Calculated properties

Task: estimate the DFT-r2SCAN result for PbCdSSe (R3m).
Answer: ΔEf -0.60 eV per atom

Task: estimate the DFT-r2SCAN result for W3V (I4/mmm).
Answer: electronic density of states near the Fermi level (within about 0.4 eV) 0.428 states/eV per atom

Task: estimate the DFT-HSE06 result for epsilon-tantalum(III) nitride (P-62m) (under biaxial strain of +1.6% in the (0001) plane).
Answer: cell volume per atom 11.5 Å³ per atom
Experimentally, unstrained TaN (P-62m) has a volume of 11.34 Å³/atom (diffraction).

Task: estimate the DFT-PBEsol result for ZrNb2CN2 (I4mm) (remark: without LO-TO splitting).
Answer: highest phonon wavenumber at q = 0 (without LO–TO splitting) 659 cm^-1

Q: What does SevenNet-l3i5 (machine-learned potential) give for InZnSc (F-43m)?
A: The polycrystalline shear modulus in the Voigt-Reuss-Hill approximation is 17.43 GPa, the E_Hill is 47.77 GPa, the C11 is 95.11 GPa, the C12 is 44.36 GPa, the C44 is 13.50 GPa and the Poisson's ratio νH in the Hill approximation is 0.370.

Task: estimate the optB86b-vdW result for Al3MoNbTi3 (P4mm).
Answer: electronic density of states near the Fermi level (within about 0.2 eV) 1.169 states/eV per atom

Q: What does r²SCAN+SOC give for WHfSi (Fmmm)?
A: The ΔEf is -0.44 eV per atom.

Task: estimate the TASK result for Hg6S3Se2Te (P3m1) (at the lattice parameters of Cd6S3Se2Te).
Answer: calculated band-gap energy 0.00 eV

Task: estimate the DFT-r2SCAN result for InAg2Ti (Fm-3m).
Answer: calculated density 8.758 g/cm^3, mean nearest-neighbour distance 2.856 Å, a 6.596 Å and average distance from the Ti site to its 8 nearest neighbors 2.856 Å

Q: What does DFT-r2SCAN give for Ga5PAs4 (I-4m2)?
A: The cell volume per atom is 22.2 Å³ per atom.

Task: estimate the HISS result for In6GaN2As5 (R3m).
Answer: calculated band-gap energy 0.00 eV

Q: What does DFT-r2SCAN give for Pt6TiMg (P4/mmm)?
A: The electronic density of states near the Fermi level (within about 0.2 eV) is 0.613 states/eV per atom.

Q: What does DFT-PBEsol give for Ga2Cu2Zr (I4/mmm) (remark: without LO-TO splitting)?
A: The highest phonon wavenumber at q = 0 (without LO–TO splitting) is 296 cm^-1.

Q: What does PET-OMAD-S (machine-learned potential) give for Ga2Zn2MgSr (P-3m1)?
A: The ΔEf is -0.31 eV per atom.

Q: What does PET-OMat-S (machine-learned potential) give for SnPbAg2Cl6 (R3)?
A: The B0 is 17 GPa.

Q: What does PBEsol+DMFT give for Ni4PtMn (Cmmm) (uniaxial [100] strain of -1.5%)?
A: The largest persistent d-electron local moment in the paramagnet is 3.673 μ_B and the highest instantaneous on-site magnetic moment of the d electrons is 3.816 μ_B.